First-principles data

Q: What does r2SCAN+rVV10 give for Mn2HgTe2 (space group I4/mmm, no. 139)?
A: The largest atomic moment is 4.18 μB, the magnetisation is 0.00 T and the lead of parallel spins over the best other order is -337.9 meV per magnetic atom.

Q: What does HSE06 give for PdMnTl2F6 (space group P4/mmm, no. 123)?
A: The largest atomic moment is 4.22 μB, the magnetisation is 0.00 T and the lead of parallel spins over the best other order is -44 meV per magnetic atom.

Q: What does r2SCAN+rVV10 give for CoSe (space group F-43m)?
A: The largest atomic moment is 2.21 μB, the magnetisation is 0.00 T and the lead of parallel spins over the best other order is -204.5 meV per magnetic atom.

Task: estimate the r2SCAN result for RuCoFe2Sb8 (space group P2/m, no. 10) (remark: the magnetic order is undecided).
Answer: largest atomic moment 1.52 μB, magnetisation 0.00 T, size of the spin polarisation at Fermi level 0.0 % and lead of parallel spins over the best other order -11 meV per magnetic atom

Q: What does PBEsol give for FeYH3 (space group Cmcm, no. 63) (remark: the magnetic order is undecided)?
A: The largest atomic moment is 0.68 μB, the magnetisation is 0.00 T, the size of the spin polarisation at Fermi level is 0.0 % and the lead of parallel spins over the best other order is -1 meV per magnetic atom.

Q: What does r2SCAN+U give for Fe2CoK2O6 (space group C222, no. 21)?
A: The largest atomic moment is 3.61 μB, the magnetisation is 0.00 T and the lead of parallel spins over the best other order is -493 meV per magnetic atom.

Q: What does r2SCAN+U give for W2Cl6F (space group P42/mmc, no. 131)?
A: The largest atomic moment is 1.50 μB, the magnetisation is 0.00 T and the lead of parallel spins over the best other order is -16.5 meV per magnetic atom.

Q: What does r2SCAN give for TiFe (space group P63/mmc)?
A: The largest atomic moment is 2.24 μB, the magnetisation is 0.48 T and the size of the spin polarisation at Fermi level is 9 %.

Q: What does r2SCAN+U give for Cr2AlCoO6 (space group R3, no. 146)?
A: The largest atomic moment is 2.46 μB, the magnetisation is 0.76 T and the lead of parallel spins over the best other order is 15 meV per magnetic atom.

Task: estimate the PBE result for UTi2O6 (space group C2/m).
Answer: largest atomic moment 1.46 μB, magnetisation 0.21 T, size of the spin polarisation at Fermi level 100 % and lead of parallel spins over the best other order 15 meV per magnetic atom

Task: estimate the r2SCAN+U result for lithium chromite (space group P3m1, no. 156).
Answer: largest atomic moment 2.39 μB, magnetisation 0.00 T and lead of parallel spins over the best other order -23 meV per magnetic atom
Experimentally, LiCrO2 (R-3m) has an ordered moment of 2.68 μB (for Cr, neutron diffraction).

Task: estimate the r2SCAN result for VKBr2F (space group Pnma, no. 62).
Answer: largest atomic moment 2.14 μB, magnetisation 0.00 T and lead of parallel spins over the best other order -108 meV per magnetic atom